Calculated properties

* Ca3ScTiO6 in R-3c: HSE06 hybrid DFT calculated band gap 1.98 eV
* Mn2TiO6 in P42/mnm: r²SCAN+U calculated band gap 0.91 eV
* Sr3ZrO5 in C2/m: r2SCAN meta-GGA calculated band gap 3.75 eV
* Ca2RuO5 in P212121: HSE06 hybrid DFT calculated band gap 1.82 eV
* Sn3MoO6 in P6322: r²SCAN+rVV10 calculated band gap 0.19 eV
* YScAl2O3N2 in Cmcm: HSE06 hybrid DFT calculated band gap 2.97 eV
* Al2Ge in P-4m2: r2SCAN meta-GGA calculated band gap 0.00 eV
* K2PrCl5 in Pnma: HSE06 hybrid DFT (remark: 4f levels left out) calculated band gap 6.07 eV
* layered hexagonal AlN in P63/mmc: DD-r²SCANH calculated band gap 5.69 eV [observed: AlN (wurtzite, P63mc): band gap = 6.0 eV (300 K)]
* Hf25Te52 in R-3: rev-vdW-DF2 calculated band gap 0.00 eV
* Zr2ON2 in Immm: r2SCAN meta-GGA calculated band gap 1.35 eV
* Fr2LiInCl6 in Fm-3m: HSEsol calculated band gap 4.32 eV
* Ga3AlO3 in C2/m: r2SCAN meta-GGA calculated band gap 0.00 eV
* Ca3Zn3Sc2S9 in C2/c: r2SCAN meta-GGA calculated band gap 2.31 eV
* C9S in C2/m: HSE06 hybrid DFT calculated band gap 0.97 eV
* xenotime YPO4 in I41/amd: r²SCAN+rVV10 calculated band gap 6.60 eV [observed: optical gap = 8.55 eV (powder, 7 K, exciton peak in VUV luminescence excitation spectrum)]
* AgNbO4 in P-1: r2SCAN meta-GGA calculated band gap 0.70 eV
* Ac2MgAgSbAs2 in R3m: HSE06 hybrid DFT calculated band gap 0.69 eV
* In2HfTi2Mo4S14 in P312: DFT (PBEsol) calculated band gap 0.00 eV
* Si2Te3 in P1: HSE06 hybrid DFT calculated band gap 2.04 eV [observed: Si2Te3 (P-31c): band gap = 2.2 eV]
* Pd3Sc2S6 in Im-3m: QSGW calculated band gap 3.01 eV
* Ga3N2 in Imm2: r2SCAN meta-GGA calculated band gap 0.00 eV
* Pt2GaSe5F in Cmc21: r²SCAN+rVV10 calculated band gap 0.00 eV
* Cr2Ge3O9 in C2/c: HSE06 hybrid DFT calculated band gap 4.35 eV
* CuGaAl2PN5 in P1: r2SCAN meta-GGA calculated band gap 2.07 eV
* LiBe4N3 in R-3m: HSE06 hybrid DFT calculated band gap 4.47 eV
* Na2BaSnTe4 in I-42m: HSE06 hybrid DFT calculated band gap 1.64 eV
* MgTa2N4 in Pnma: r2SCAN meta-GGA calculated band gap 1.55 eV
* BiRuTaO7 in Imma: r²SCAN+rVV10 calculated band gap 0.00 eV
* CaNiAu5As3 in Pmn21: r2SCAN meta-GGA calculated band gap 0.00 eV
* InAlSe2S in Cc: r²SCAN+rVV10 calculated band gap 2.21 eV
* Nb3Ag5 in P-1: r2SCAN meta-GGA calculated band gap 0.00 eV